DFT results

Formula & Space group & Case & Functional & Remark & Result & experiment \\
\hline
triclinic Bi2Br7Rb(100) surface & P-1 & slab thickness = 14.7 Å & HSE & - & electron affinity 3.94 eV & - \\
rhombohedral Mo2TaW2(10-11) surface & R-3m & slab thickness = 11.2 Å & r²SCAN & - & density of states within about 0.2 eV of the Fermi level 0.709 states/eV per atom & - \\
trigonal C4MoSi2W & P3m1 & - & r2SCAN+SOC & - & density of states within about 0.2 eV of the Fermi level 0.408 states/eV per atom & - \\
tetragonal Pd6ScTa & P4/mmm & - & GGA-PBEsol & - & volume 15.1 Å³/atom & - \\
orthorhombic MnMo5Nb6(001) surface & Immm & slab thickness = 20.2 Å & r²SCAN & - & mean distance to the nearest neighbour 2.715 Å; distance between the film's outermost nuclei 17.94 Å; shortest distance between two atoms 2.639 Å & - \\
triclinic Cd3Te4Zn & P1 & - & SOGGA & doubtful: it includes the strain energy of another functional's geometry & energy of formation -0.21 eV/atom & - \\
cubic CrH6K3(110) surface & Fm-3m & slab thickness = 11.9 Å & HSE & - & calculated band gap 3.71 eV & - \\
orthorhombic Ca3Cu2O5 & Immm & - & r2SCAN+rVV10 & - & density of states within about 0.4 eV of the Fermi level 0.186 states/eV per atom & - \\
ilmenite O3SnZn & - & iron dopant on a tin site (Fe_{Sn}), on 1 of 8 sublattice sites & PBEsol+U & - & calculated widest gap near the Fermi level 0.881 eV; calculated gap between filled and empty levels 0.000 eV & undoped O3SnZn (R-3): optical gap = 3.7 eV (at an unstated temperature, by optical absorption) \\
monoclinic Ag2Si4Y3 & C2/m & neutral native silicon interstitial (Si_{i}), cell size N_atoms = 27 & HSE & - & density of states within about 0.4 eV of the Fermi level 0.256 states/eV per atom & - \\
monoclinic CGe5Si2 & Pm & neutral fluorine in an interstitial position (F_{i}), cell size N_atoms = 32 & GGA-PBEsol & - & density of states within about 0.4 eV of the Fermi level 0.151 states/eV per atom & - \\
Mg2YGa4 & C2/c & (001) surface, 8.7 Å film & HSE & - & density of states within about 0.2 eV of the Fermi level 0.460 states/eV per atom & - \\